Calculated properties

We ran PET-OMat-S (machine-learned potential) on Y2Sc5GaN8 (yttrium scandium gallium nitride) [C222] and found that its cell volume per atom is 12 Å³ per atom.

When ordered Mg0.4Zn0.6O [I-4m2] is calculated with MACE-MPA-0 (machine-learned potential), the cell volume per atom is 12 Å³ per atom.

When NiBr2 [P-3m1] is calculated with rev-vdW-DF2, the cell volume per atom is 23 Å³ per atom. In experiments on NiBr2 (R-3m), the volume is 24.21 Å³/atom (diffraction).

When MnTiSe2Br2 [Pmm2] is calculated with rev-vdW-DF2, the cell volume per atom is 24 Å³ per atom.

We ran PET-OMAD-S (machine-learned potential) on Cu3PS4 [Pm] (-0.8% isotropic strain within the (001) plane) and found that its cell volume per atom is 17 Å³ per atom. Measurements on unstrained Cu3PS4 (Pmn21) find a volume of 17.52 Å³/atom (diffraction).

We ran PBEsol on InGaZnO4 (indium gallium zinc oxide) [R3m] (-1% uniaxial strain parallel to [11-20]) and found that its cell volume per atom is 12 Å³ per atom.

When SiO2 [C2/c] is calculated with PBE, the cell volume per atom is 16 Å³ per atom. When it is measured, the volume is 17.22 Å³/atom (diffraction).

We ran SevenNet-l3i5 (machine-learned potential) on SnPbHf2O6 (tin lead hafnium oxide) [Amm2] and found that its cell volume per atom is 15 Å³ per atom.